Task: estimate the r²SCAN result for LaS2 (C2/m) (on the lattice of LaSe2) (remark: without LO-TO splitting).
Answer: highest zone-center phonon 428 cm-1

Task: estimate the GGA-PBEsol result for tetragonal Ru₃Al₂Si (P4/mmm) (remark: without LO-TO splitting).
Answer: highest zone-center phonon 370 cm-1

Q: What does r²SCAN give for ZrAu (P4/nmm) (remark: without LO-TO splitting)?
A: The highest zone-center phonon is 214 cm-1.

Q: What does HSE06+D3(BJ) give for 1T-palladium diselenide (P-3m1) (under 2 GPa) (remark: without LO-TO splitting)?
A: The highest zone-center phonon is 253 cm-1.
In experiments on PdSe2 (orthorhombic puckered pentagonal layered, Pbca) at ambient pressure, the highest zone-centre phonon is 271.5 cm⁻¹ (300 K, Raman).

Task: estimate the GGA-PBEsol result for tetragonal AgHgAsO₄ (I-4) (remark: without LO-TO splitting).
Answer: highest zone-center phonon 755 cm-1

Q: What does r²SCAN give for Hg2Zn3S2Te3 (R3m) (-1% biaxial strain in the (10-10) plane) (remark: without LO-TO splitting)?
A: The highest zone-center phonon is 322 cm-1.

Task: estimate the SevenNet-l3i5+D3(BJ) (machine-learned potential) result for trigonal TiP₂O₆F₂ (P-3) (remark: without LO-TO splitting).
Answer: highest zone-center phonon 1096 cm-1

Q: What does r²SCAN give for rhombohedral Ga₄AlN₄As (R3m) (remark: without LO-TO splitting)?
A: The highest zone-center phonon is 662 cm-1.